{"formula": "cubic Sn₅Ge₃", "sg": "No. 215", "case": "+1.2% biaxial strain in the (001) plane", "xc": "PBEsol", "average volume per atom [Å3/atom]": 30}
{"formula": "cubic chromium", "sg": "No. 229", "xc": "revPBE", "remark": "doubtful", "average volume per atom [Å3/atom]": 12, "experiment": "volume = 11.99 Å³/atom (diffraction)"}
{"formula": "cubic Ta₂MoOs", "sg": "No. 225", "xc": "PBEsol", "average volume per atom [Å3/atom]": 16}
{"formula": "A15 Ti₃Ir", "case": "-3% biaxial strain in the (111) plane", "xc": "LAK", "average volume per atom [Å3/atom]": 16, "experiment": "unstrained Ti3Ir (Pm-3n): volume = 15.64 Å³/atom (diffraction)"}
{"formula": "tetragonal TlInSe2", "sg": "I4/mcm", "xc": "LDA", "average volume per atom [Å3/atom]": 26, "experiment": "volume = 27.90 Å³/atom (diffraction)"}
{"formula": "alpha-zirconium monosilicide", "sg": "No. 62", "xc": "r2SCAN", "average volume per atom [Å3/atom]": 18, "experiment": "volume = 17.41 Å³/atom (diffraction)"}
{"formula": "monoclinic lanthanum lutetium oxide", "sg": "No. 11", "case": "-1% biaxial strain in the (001) plane", "xc": "MACE-MPA-0 (machine-learned potential)", "average volume per atom [Å3/atom]": 15}
{"formula": "orthorhombic Cu₂GaAlO₄", "sg": "No. 58", "xc": "CHGNet 0.3.0 (machine-learned potential)", "average volume per atom [Å3/atom]": 11}
{"formula": "orthorhombic Sr2Si", "sg": "Pnma", "xc": "PBE", "average volume per atom [Å3/atom]": 34, "experiment": "volume = 33.35 Å³/atom (diffraction)"}
{"formula": "Ti3V2Si3", "sg": "P63/mcm", "case": "+3% biaxial strain in the (10-10) plane", "xc": "CHGNet 0.3.0 (machine-learned potential)", "average volume per atom [Å3/atom]": 15}
{"formula": "rhombohedral chromium(III) telluride", "sg": "No. 148", "xc": "PBE", "average volume per atom [Å3/atom]": 25, "experiment": "Cr2Te3 (P-31c): volume = 24.27 Å³/atom (diffraction)"}
{"formula": "monoclinic W₂Ti₂Si₃Ge", "sg": "No. 6", "xc": "PBEsol", "average volume per atom [Å3/atom]": 15}
{"formula": "hexagonal Pd₂Ge", "sg": "No. 194", "case": "at 4.5 GPa", "xc": "PBEsol", "average volume per atom [Å3/atom]": 14}
{"formula": "rock-salt ZrN", "sg": "Fm-3m", "case": "-1% biaxial strain in the (001) plane", "xc": "PET-MAD-S 1.6 (machine-learned potential)", "average volume per atom [Å3/atom]": 12, "experiment": "unstrained ZrN (Fm-3m): volume = 11.99 Å³/atom (diffraction)"}
{"formula": "orthorhombic LaY₃N₄", "sg": "No. 65", "case": "+2% biaxial strain in the (001) plane", "xc": "PBEsol", "average volume per atom [Å3/atom]": 16}
{"formula": "orthorhombic TaRe", "sg": "No. 65", "case": "-0.5% uniaxial strain along [010]", "xc": "PET-OMat-S (machine-learned potential)", "average volume per atom [Å3/atom]": 16}
{"formula": "monoclinic GaScO₃", "sg": "No. 8", "xc": "SevenNet-0+D3(BJ) (machine-learned potential)", "average volume per atom [Å3/atom]": 11}
{"formula": "ScGa2AlN4", "sg": "Pm", "xc": "PBE", "average volume per atom [Å3/atom]": 12}
{"formula": "trigonal CoMg₅O₆", "sg": "No. 156", "xc": "CHGNet 0.3.0 (machine-learned potential)", "average volume per atom [Å3/atom]": 12}
{"formula": "trigonal Ta₄WVC₆", "sg": "No. 156", "case": "-1.2% biaxial strain in the (0001) plane", "xc": "PBE", "average volume per atom [Å3/atom]": 11}
{"formula": "monoclinic TiV₂NbO₈", "sg": "No. 12", "case": "+1.6% biaxial strain in the (010) plane", "xc": "PBE", "average volume per atom [Å3/atom]": 11}
{"formula": "rhombohedral Ga₅P₂As₃", "sg": "No. 160", "case": "-4.5% biaxial strain in the (0001) plane", "xc": "PET-OMAD-S (machine-learned potential)", "average volume per atom [Å3/atom]": 20}
{"formula": "monoclinic GaAl₄Sb₅", "sg": "No. 8", "xc": "PET-OMat-S (machine-learned potential)", "average volume per atom [Å3/atom]": 30}
{"formula": "cubic silicon", "sg": "No. 221", "case": "+2% biaxial strain in the (111) plane", "xc": "PBEsol", "average volume per atom [Å3/atom]": 16, "experiment": "unstrained Si (Fd-3m): volume = 20.02 Å³/atom (diffraction)"}